Calculated properties

Q: What does PBEsol0 give for Ta2VO6 (space group P42/mnm) (remark: not the ground state)?
A: The calculated widest gap near the Fermi level is 1.972 eV, the calculated gap between filled and empty levels is 1.972 eV and the largest spin moment on one atom is 2.292 μB.

Task: estimate the r2SCAN meta-GGA result for Al substituting for Si in ε-FeSi (space group P213) (1 in 16) (remark: doubtful: the moment doesn't fit the electron count, so bands are partly filled on this k-mesh).
Answer: net spin moment of the cell 17.96 μB and largest spin moment on one atom 1.408 μB

Q: What does r2SCAN meta-GGA give for the (11-20) surface of FrZnBi (space group P-6m2) (9.4 Å film)?
A: The surface energy is 0.26 J/m2.

Task: estimate the PET-OMat-S (machine-learned potential) result for Ti12HfIn3 (space group Imm2).
Answer: bulk modulus 101 GPa

Q: What does r2SCAN meta-GGA give for the neutral Sc vacancy (VSc) (site 3 of 3) in YScN2 (space group C2) (supercell size: 36 atoms, reference: pure elements)?
A: The formation energy is 9.30 eV.

Task: estimate the AM05 result for B-site Ge (GeB) (next to 3 N) in B5N4As (space group Imm2) (1 out of 25) (remark: doubtful: it includes the strain energy of another functional's geometry).
Answer: substitution energy 5.07 eV

Task: estimate the N12-SX result for a slab model of the (010) surface of PbS2 (thickness ≈ 10 Å, Sn substituted for the outermost Pb).
Answer: electron affinity 3.42 eV

Task: estimate the rev-vdW-DF2 result for the neutral Cu vacancy (VCu) in CuIn2Sn2 (space group C2/c) (supercell size: 30 atoms, reference: pure elements) (remark: doubtful: it includes the strain energy of another functional's geometry).
Answer: formation energy 0.10 eV

Task: estimate the GAM result for RuPt8 (space group I4/mmm).
Answer: density of states within about 0.2 eV of the Fermi level 1.961 states/eV per atom

Q: What does r2SCAN meta-GGA give for a neutral Ga antisite on the S site (GaS) in ordered GaSe0.5S0.5 (space group R-3m) (32-atom supercell) (remark: doubtful: the moment doesn't fit the electron count, so bands are partly filled on this k-mesh)?
A: The net spin moment of the cell is 0.778 μB and the largest spin moment on one atom is 0.144 μB.

Task: estimate the HSE06 hybrid DFT result for a neutral Nb vacancy in Nb2VSi2 (space group P4/mbm) (30-atom cell).
Answer: density of states within about 0.4 eV of the Fermi level 0.392 states/eV per atom

Q: What does r²SCAN+D3(BJ)-ATM give for a (110)-oriented surface of post-perovskite CaSnO3 (film thickness 9.0 Å)?
A: The electron affinity is 3.77 eV.

Q: What does HSE06 hybrid DFT give for Ba2CN2I2 (space group C2/m)?
A: The calculated widest gap near the Fermi level is 4.637 eV and the calculated gap between filled and empty levels is 4.637 eV.

Q: What does GGA-PBEsol give for Mn3Co (space group Fm-3m) (remark: doubtful)?
A: The lattice constant a is 5.612 Å.

Q: What does r2SCAN meta-GGA give for a (101)-oriented surface of CaLa2Pt2 (space group P4/mbm) (film thickness 14.4 Å)?
A: The calculated band gap is 0.00 eV.

Task: estimate the DFT-LDA result for a (100)-oriented surface of PbO (space group P212121) (film thickness 7.9 Å).
Answer: calculated smallest direct gap 1.604 eV
In experiments on bulk PbO (P4/nmm), the smallest direct gap is 2.84 eV (300 K, optical absorption).

Task: estimate the PBEsol+DMFT result for the neutral Bi vacancy (VBi) (site 2 of 2) in TiBi2FeO6 (space group R3) (30-atom supercell).
Answer: largest lasting moment of a d shell in the paramagnet 4.713 μB and largest instantaneous moment of a d shell 4.741 μB

Q: What does r2SCAN meta-GGA give for IrNiSi (space group P4/nmm)?
A: The density of states within about 0.4 eV of the Fermi level is 0.787 states/eV per atom.

Task: estimate the r²SCAN+rVV10 result for a nanosheet of CoI3 (space group R-3) (thickness of 3 layers).
Answer: mean distance to the nearest neighbour 2.590 Å, height between the outermost atoms 15.90 Å and mean spacing of the layers 6.483 Å

Task: estimate the GAM result for a neutral As-on-Al antisite (site 2 of 2) in In2Al3P2As3 (space group C2) (30-atom cell, from the pure elements) (remark: doubtful: it includes the strain energy of another functional's geometry).
Answer: formation energy 1.34 eV

Task: estimate the MACE-MPA-0 (machine-learned potential) result for PdPtPTe3 (space group C2/m).
Answer: transverse speed of sound in a polycrystal 1.562 km/s and elastic Debye temperature 179.0 K

Q: What does HSE06 hybrid DFT give for Sr4Zr4O11 (space group P1)?
A: The calculated widest gap near the Fermi level is 3.189 eV and the calculated gap between filled and empty levels is 1.225 eV.

Task: estimate the MS0 result for a (110)-oriented surface of K2MnH6 (space group Fm-3m) (film thickness 5.7 Å).
Answer: ionization potential 6.09 eV

Q: What does WC give for Ba2CaTcO6 (space group I4/m)?
A: The calculated band gap is 0.00 eV.